formula  space group  system  functional  remark  result  expt.
Fr2AgSbCl6  Fm-3m  neutral interstitial O (O_i), 30-atom simulation cell  DFT-PBEsol  doubtful  theoretical widest gap near the Fermi level 0.697 eV  -
tribarium silicate  I4/mcm  Li at the Si position (Li_Si), 1 in every 4 substituted  r²SCAN+D3(BJ)-ATM  doubtful: the cell isn't fully relaxed  theoretical widest gap near the Fermi level 3.258 eV; theoretical gap between filled and empty levels 0.000 eV  -
orthorhombic CuGeO3  Pmma  Ru substituting for Ge, 12.5% Ru  r²SCANh  not the ground state  theoretical widest gap near the Fermi level 1.593 eV; theoretical gap between filled and empty levels 1.593 eV; net spin moment of the cell 8 μB; largest spin moment on one atom 0.757 μB  undoped CuGeO3 (Pmma): optical gap 3.5 eV (roughly, at an unstated temperature, from the absorption edge)
LiVN2  I-42d  Zn at the Li position (Zn_Li), 1 in every 8 substituted  DFT-HSE06  -  theoretical widest gap near the Fermi level 2.120 eV; theoretical gap between filled and empty levels 0.000 eV  -
6H-perovskite Ba3LaRu2O9  -  -  DFT-HSE06  -  theoretical widest gap near the Fermi level 1.436 eV; theoretical gap between filled and empty levels 0.000 eV; largest spin moment on one atom 1.055 μB  ordered moment 1.4 μB (6-layer polytype, for Ru, 1.6 K, neutron powder diffraction)
TiMn2O6  P-31m  neutral O self-interstitial (O_i), 27-atom simulation cell  HSEsol  not the ground state  theoretical widest gap near the Fermi level 2.126 eV; theoretical gap between filled and empty levels 2.126 eV; net spin moment of the cell 18 μB; largest spin moment on one atom 2.690 μB  -
ordered PbSe0.375Te0.625  P-4m2  neutral Te self-interstitial (Te_i), 32-atom simulation cell  DD-PBE0  doubtful: the step to a band edge, which was taken from another method's bands, may not hold here  theoretical widest gap near the Fermi level 0.614 eV; theoretical gap between filled and empty levels 0.614 eV  -
La2BiO5  C2  N at the O position (N_O) (site 2 of 5), 1 in every 20 substituted  HSEsol  -  theoretical widest gap near the Fermi level 1.760 eV; theoretical gap between filled and empty levels 1.760 eV; net spin moment of the cell 1 μB; largest spin moment on one atom 0.771 μB  -
LaVO4  P21/c  -  HISS  -  theoretical widest gap near the Fermi level 6.002 eV; theoretical gap between filled and empty levels 6.002 eV  optical gap 3.4 eV (roughly, from a Tauc plot that assumes an indirect gap, at room temperature, by diffuse reflectance, on a polycrystal)
HfGeO4  C2/c  -  DD-RSH-CAM  -  theoretical widest gap near the Fermi level 7.475 eV; theoretical gap between filled and empty levels 7.475 eV  -
AgSbO3  C2/m  -  DFT-HSE06  -  theoretical widest gap near the Fermi level 1.911 eV; theoretical gap between filled and empty levels 1.911 eV  AgSbO3 (phase not stated): band gap 2.58 eV
Ca3BSbO3  P63/mmc  S at the O position (S_O), 1 in every 18 substituted  DFT-HSE06  -  theoretical widest gap near the Fermi level 2.825 eV; theoretical gap between filled and empty levels 2.825 eV  -